Computed values

Compound; Symmetry; Case; experiment; Functional; Remark; Result
ordered Hf0.2Zr0.8N; R-3m; -2% biaxial strain parallel to (0001); -; DFT-PBE; -; volume 11.8 Å³ per atom
NbLaPb2O6; Pmm2; -1% uniaxial strain parallel to [001]; -; DFT-PBEsol; -; "energy relative to the unstrained cell 0.283 meV/atom; uniaxial stress, positive in tension -0.316 GPa"
Sn2AgCu5; Pmm2; with the lattice vectors of Cu5NiSn2; -; DFT-r2SCAN; -; density of states at the Fermi level 0.259 states/eV per atom
MoZr4N5; Immm; -; -; SCAN; -; density of states within about 0.2 eV of the Fermi level 0.409 states/eV per atom
Co5Fe3; Pmm2; +0.8% biaxial strain parallel to (010); -; DFT-PBEsol; doubtful; volume 10.2 Å³ per atom
Ba2AlTaO6; P4/mmm; -1% biaxial strain in the (001) plane; -; DFT-PBEsol; -; "lattice constant a 3.962 Å; lattice constant c 8.089 Å; density 7.568 g/cm³; mean distance to the nearest neighbour 2.124 Å; shortest distance from Al to its first shell of neighbours 1.981 Å; longest distance from Al to its first shell of neighbours 2.062 Å"
ordered Ge0.5Si2.5N4; I-4; -; -; DFT-r2SCAN; -; static dielectric constant 9.1
WMoN2; Pmm2; +1.5% uniaxial strain along [010], other dimensions held; -; DFT-PBEsol; without LO-TO splitting; highest zone-center phonon frequency 576 cm⁻¹
AuLiSb; P4/nmm; -; -; DFT (LDA); -; volume 21.1 Å³ per atom
CdZnGa4O8; F-43m; -; -; DFT-PBE; -; volume 11.4 Å³ per atom
Al3PAs2; P3m1; -; -; revPBE+D3(BJ); without LO-TO splitting; highest zone-center phonon frequency 451 cm⁻¹
GeSi11; P3m1; -; -; GFN1-xTB (tight binding); -; lowest optical phonon at the zone centre (negative if imaginary) 55.39 cm⁻¹
berndtite (SnS2); P-3m1; (0001) plane strained biaxially by +1%, remaining dimensions unchanged; -; MACE-MPA-0+D3(BJ) (machine-learned potential); -; "energy relative to the unstrained cell 2.554 meV/atom; mean in-plane stress, positive in tension 1.791 GPa"
Co2NCl; P3m1; -; -; PET-OMat-S (machine-learned potential); -; formation energy -0.02 eV per atom
Ge2N2O; Cmc21; +1.2% uniaxial strain parallel to [001]; -; PBE+D3; -; mean electron effective mass 0.32 electron masses
Cd2Ta2O7; Fd-3m; +3% uniaxial strain along [110], other dimensions held; unstrained Cd2Ta2O7 (Fd-3m): band gap = 3.35 eV; HSE06@PBE; -; calculated band gap 3.50 eV
CoRe2Si; F-43m; -; -; WC; -; calculated band gap 0.00 eV
Ru3NbO8; Cmmm; (100) plane strained biaxially by +2%, remaining dimensions unchanged; -; DFT-PBE; -; "density of states within about 0.4 eV of the Fermi level 0.574 states/eV per atom; mean in-plane stress, positive in tension 10.13 GPa"
La2AgZnSb4; P-4m2; -; -; DFT-PBE; -; volume 26.7 Å³ per atom
ZnCd2Cl6; P-3m1; +1.5% uniaxial strain parallel to [11-20]; -; PBE+D3(BJ); -; volume 23.9 Å³ per atom
ordered Hf0.8Zr0.2C; R-3m; -2.25% biaxial strain parallel to (0001); -; PET-OMAD-S (machine-learned potential); -; volume 12.0 Å³ per atom
B2 MnNi; Pm-3m; -; a = 2.97 Å (β, cubic, powder, precipitate isolated from aged Fe-Ni-Mn martensite, X-ray diffraction); DFT-PBEsol; -; "lattice constant a 2.870 Å; density 7.981 g/cm³; mean distance to the nearest neighbour 2.486 Å"
AlTi4N3 MAX phase; -; -3% uniaxial strain parallel to [0001]; unstrained AlTi4N3 (P63/mmc): band gap = 0 eV (a metal, no gap); DFT-PBE; -; calculated band gap 0.00 eV
AuCeSb2; P4/nmm; -; saturation moment per atom = 0.4125 μB (single crystal, in a saturating field, along c, 1.5 K, vibrating sample magnetometry up to 30 T); DFT-PBE; -; net magnetic moment 0.13 μB per atom
CdPbRb2Cl6; P4/mmm; -; -; SevenNet-l3i5 (machine-learned potential); -; volume 33.6 Å³ per atom
wurtz-stannite SnCdLi2S4; -; +2.4% biaxial strain parallel to (001); unstrained SnCdLi2S4 (orthorhombic, Pmn21): band gap = 3.26 eV; PBE0@PBE; -; calculated band gap 3.52 eV
TiLa2MgO6; P4/mmm; -; -; PW91; doubtful: it includes the strain energy of another functional's geometry; formation energy -3.26 eV per atom
Zr3Ge3N8; Imm2; +2% uniaxial strain parallel to [001]; -; MACE-MPA-0 (machine-learned potential); -; "energy relative to the unstrained cell 1.519 meV/atom; uniaxial stress, positive in tension 1.748 GPa"
GeSb2Se2Te2; Imm2; at 0.5 GPa; -; PET-MAD-S 1.6 (machine-learned potential); -; volume 29.8 Å³ per atom
LaB2; I4/mmm; with the lattice vectors of LaC2; -; DFT-r2SCAN; -; "mean distance to the nearest neighbour 1.854 Å; mean distance from the B site to its first shell of neighbours 1.518 Å"
ordered Mg0.4Zn0.6O; R3m; -; -; PBEsol+D3(BJ); doubtful: it includes the strain energy of another functional's geometry; formation energy -1.97 eV per atom
Sc2ZnSiO6; P21/c; -; -; rigid-ion Morse (force field); -; "shear modulus (Hill average) 95.46 GPa; Young's modulus (Hill average) 243.7 GPa; Poisson's ratio (Hill average) 0.276; longitudinal speed of sound in a polycrystal 8.119 km/s; transverse speed of sound in a polycrystal 4.514 km/s; elastic Debye temperature 697.0 K"